{"compound": "SrTiN2 (100)", "space_group": "P4/nmm, no. 129", "system": "film thickness 9.6 Å", "method": "HSE12+SOC", "calculated band gap [eV]": 2.89, "observed": "bulk SrTiN2 (P4/nmm): band gap = 1.63 eV (polycrystal, optical absorption edge)"}